Calculated properties

crystal	symmetry	system	method	incompressibility [GPa]	lab value
TaNb$_4$P$_5$	Amm2, No. 38	-	PET-OMat-S (machine-learned potential)	188	-
Sb	Pm-3m	-	r²SCAN	64	Sb (trigonal, R-3m): bulk modulus 40.4 GPa (single crystal, 295 K, Reuss value from single-crystal elastic constants)
Ni$_2$Cu$_2$CdGe	P$\bar{6}$m2, No. 187	-	PET-OMat-S (machine-learned potential)	132	-
WC-type WN	-	-	GGA-PBEsol	407	bulk modulus 383 GPa
SnRuSr2O6	P4/mmm	-	SevenNet-0 (machine-learned potential)	143	-
GaAlBN$_3$	P3m1, No. 156	-	r²SCAN	232	-
Te$_2$MoO$_9$	P$\bar{3}$m1, No. 164	-	MACE-MPA-0 (machine-learned potential)	159	-
BiSbSe3	R3m	-	DFT-LDA	47	-
SrAlGeH	P3m1	-	r²SCAN	54	-
CaB$_6$	Pm$\bar{3}$m, No. 221	on the lattice of LaB6	PET-OMAD-S (machine-learned potential)	123	unstrained CaB6 (Pm-3m): bulk modulus 170 GPa (powder, synchrotron XRD in a diamond anvil cell at room temperature)
HfP$_2$S$_6$	Fdd2, No. 43	-	MACE-MPA-0 (machine-learned potential)	10	-
CsKTe	F-43m	-	PET-OMAD-S+D3(BJ) (machine-learned potential)	14	-